Calculated properties

| Compound | Symmetry | Method | Remark | Energy of formation [eV per atom] | lab value |
|---|---|---|---|---|---|
| PdRu<sub>3</sub>Zr<sub>2</sub>Si<sub>3</sub> | #38 | MACE-MPA-0 (machine-learned potential) | - | -0.79 | - |
| TaAg<sub>3</sub>S<sub>3</sub>Te | #160 | LDA+SOC | doubtful: it includes the strain energy of another functional's geometry | -0.40 | - |
| LuCsSe<sub>2</sub> | #164 | LDA | - | -1.69 | - |
| MoSn<sub>2</sub>S<sub>2</sub>Se<sub>4</sub> | #164 | r2SCAN+rVV10 | - | -0.47 | - |
| Cu<sub>2</sub>Sc<sub>2</sub>C | #166 | PBEsol | - | -0.16 | - |
| AsSb<sub>3</sub>Se<sub>4</sub>Te<sub>2</sub> | #6 | LDA | - | -0.14 | - |
| Cu<sub>4</sub>PdAs | #216 | PBEsol | - | 0.06 | - |
| Ni<sub>6</sub>Zr<sub>2</sub>HfMg<sub>3</sub> | #71 | rev-vdW-DF2 | doubtful: it includes the strain energy of another functional's geometry | -0.38 | - |
| BaSeWO<sub>6</sub> | #143 | LDA | doubtful: it includes the strain energy of another functional's geometry | -2.29 | - |
| rock-salt GaN | Fm-3m | MACE-MPA-0 (machine-learned potential) | - | -0.03 | GaN (P63mc): formation enthalpy = -160 kJ/mol (298 K, thermochemical tables) |
| TaTi3C4 | Pm-3m | PBEsol | - | -0.92 | - |
| SnNa<sub>2</sub>Cl<sub>5</sub>F | #8 | HSE06 | - | -1.63 | - |
| IrGe | #166 | optB88-vdW | doubtful: it includes the strain energy of another functional's geometry | 0.03 | IrGe (Pnma): formation enthalpy = -66.21 kJ/mol (direct synthesis calorimetry) |
| Hf2IrCu | Fm-3m | r2SCAN | - | -0.60 | - |
| AgKB<sub>2</sub>O<sub>4</sub> | #8 | MACE-MPA-0 (machine-learned potential) | - | -1.98 | - |
| Mg6La4CuAg | Fmm2 | PBEsol | - | -0.09 | - |
| Sr6SnGeO2 | Fm-3m | HSE06 | - | -1.51 | - |
| In2Al2AsBi3 | R3m | optB88-vdW | - | -0.04 | - |
| AsPO<sub>2</sub>F<sub>6</sub> | #2 | SevenNet-l3i5+D3(BJ) (machine-learned potential) | - | -2.20 | - |
| Ti2Pd2InGa | P-6m2 | PBEsol | - | -0.56 | - |
| tetragonal IrTi | - | MS-B86bl | doubtful: it includes the strain energy of another functional's geometry | -0.89 | - |
| Al<sub>2</sub>Ag<sub>3</sub>Cu<sub>3</sub> | #189 | LDA | doubtful: it includes the strain energy of another functional's geometry | -0.08 | - |
| Sn<sub>3</sub>Hf<sub>2</sub>S<sub>4</sub>Se<sub>6</sub> | #156 | BEEF-vdW | - | -0.80 | - |
| CoIrZrMg | #216 | RPA@r2SCAN | - | -0.49 | - |
| osmium disilicide | #225 | SCAN | - | -0.14 | OsSi2 (Cmce): formation enthalpy = -24.6 kcal/mol, or -0.356 eV/atom (298 K) |
| MgZn2SbS4 | I-42m | vdW-DF3-opt1 | - | -0.64 | - |
| Sn<sub>2</sub>Sb<sub>2</sub>Te<sub>5</sub> | #164 | rVV10 | - | -0.20 | - |
| In<sub>4</sub>CuPd | #97 | PBEsol | - | -0.23 | - |
| Al<sub>2</sub>Pt<sub>4</sub>TiY | #187 | PET-OMat-S (machine-learned potential) | - | -1.06 | - |
| Mg2Sc6Fe3Co | I4mm | r2SCAN | - | -0.03 | - |
| Al<sub>4</sub>RuY<sub>5</sub> | #123 | r2SCAN | - | -0.46 | - |
| V2CAsP | P2/m | rVV10 | - | -0.32 | - |